Calculated properties

When La<sub>6</sub>Cu<sub>3</sub>Ni (space group Amm2, no. 38) (ε_[010] = +1%, uniaxial) is calculated with DFT (PBEsol), the volume is 24.9 Å³/atom.
We ran PET-MAD-S 1.6 (machine-learned potential) on Ga<sub>6</sub>As<sub>5</sub>Sb (space group P3m1, no. 156) and found that its lowest optical phonon at the zone centre (negative if imaginary) is 35.79 cm⁻¹, its mean lattice thermal conductivity at 300 K is 21.84 W/(m K), its lattice thermal conductivity across the c axis at 300 K is 25.32 W/(m K), its lattice thermal conductivity along the c axis at 300 K is 14.88 W/(m K) and its mean lattice thermal conductivity at 300 K with a single isotope of each element is 22.30 W/(m K).
When AgCuO<sub>2</sub> (space group Pmmm, no. 47) is calculated with WC, the volume is 12.6 Å³/atom. Experimentally, AgCuO2 (R-3m) has a volume of 12.39 Å³/atom (diffraction).
We ran hybrid DFT (HSE06) on Fe<sub>3</sub>Pt<sub>2</sub>Ni (space group P4/mmm, no. 123) and found that its calculated band gap is 0.00 eV.
We ran vdW-DF3-opt1 on Ag<sub>3</sub>Cu (space group Pm-3m, no. 221) and found that its lowest optical phonon at the zone centre (negative if imaginary) is 112.9 cm⁻¹.
We ran hybrid DFT (HSE06) on AuAg2Sn (space group P4/mmm) and found that its density of states within about 0.2 eV of the Fermi level is 0.261 states/eV per atom, its mean Fermi velocity is 12.67 10⁵ m/s, its shear modulus (Hill average) is 21.64 GPa, its Young's modulus (Hill average) is 59.99 GPa, its elastic constant C11 is 113.2 GPa and its elastic constant C12 is 93.46 GPa.
We ran DFT (PBEsol) on Cd<sub>3</sub>MgS<sub>2</sub>Se<sub>2</sub> (space group R3m, no. 160) and found that its bulk modulus is 55 GPa.
We ran r2SCAN+SOC on YSc2S3 (space group P-3m1) and found that its energy of formation is -2.19 eV/atom.
When AgIn<sub>2</sub>BiI<sub>6</sub> (space group R3, no. 146) is calculated with DFT (r2SCAN), the lowest optical phonon at the zone centre (negative if imaginary) is 30.11 cm⁻¹.
We ran DFT (r2SCAN) on CrMnAl (space group I4mm, no. 107) and found that its density of states within about 0.2 eV of the Fermi level is 0.505 states/eV per atom and its mean Fermi velocity is 3.332 10⁵ m/s.
We ran MACE-MPA-0 (machine-learned potential) on LaIrH6 (space group R-3m) (-2.4% biaxial strain in the (11-20) plane) and found that its energy relative to the unstrained cell is 4.981 meV/atom and its mean in-plane stress, positive in tension is -3.575 GPa.
When CsLiTeCl<sub>6</sub> (space group P312, no. 149) is calculated with DFT (r2SCAN), the lattice constant a is 6.654 Å, the lattice constant c is 7.885 Å, the density is 2.637 g/cm³, the mean distance to the nearest neighbour is 2.665 Å, the shortest distance from Cs to its first shell of neighbours is 3.483 Å and the longest distance from Cs to its first shell of neighbours is 3.483 Å.